First-principles data

Q: What does r²SCAN give for rhombohedral LaOF (space group R-3m)?
A: The volume is 16 Å³ per atom.
Experiment gives it a volume of 15.96 Å³/atom (diffraction).

Task: estimate the r²SCAN+rVV10 result for CsLuCl3 (space group P63/mmc).
Answer: volume 29 Å³ per atom

Q: What does r²SCAN+U give for Li6NiCo2O6F3 (space group C2/m)?
A: The volume is 8 Å³ per atom.

Q: What does r²SCAN+D4 give for monoclinic antimony telluroiodide (space group C2/m)?
A: The volume is 36 Å³ per atom.
Experimentally, it has a volume of 34.63 Å³/atom (diffraction).

Q: What does r²SCAN give for SmCo2N2 (space group I4/mmm) (no spin)?
A: The volume is 11 Å³ per atom.

Task: estimate the r²SCAN result for cubic bismuth (space group Fm-3m).
Answer: volume 31 Å³ per atom
Experiment gives Bi (R-3m) a volume of 35.07 Å³/atom (78 K, diffraction).

Task: estimate the r²SCAN+rVV10 result for tetragonal LiCa$_2$CuSb$_4$ (space group P-4m2).
Answer: volume 24 Å³ per atom

Q: What does r²SCAN give for tetragonal CaRuAsF (space group P4/nmm)?
A: The volume is 17 Å³ per atom.

Task: estimate the r²SCAN+rVV10 result for alpha-TiNBr (space group Pmmn).
Answer: volume 18 Å³ per atom
When TiNBr (Pmmn) is measured, the volume is 18.26 Å³/atom (diffraction).

Q: What does r²SCAN+rVV10 give for monoclinic BaCdTe$_2$ (space group P2$_1$/c)?
A: The volume is 38 Å³ per atom.

Q: What does PBEsol give for tetragonal LiPd$_2$H (space group I4/mmm)?
A: The volume is 11 Å³ per atom.

Task: estimate the rev-vdW-DF2 result for triclinic SnI$_2$Cl$_6$ (space group P-1).
Answer: volume 31 Å³ per atom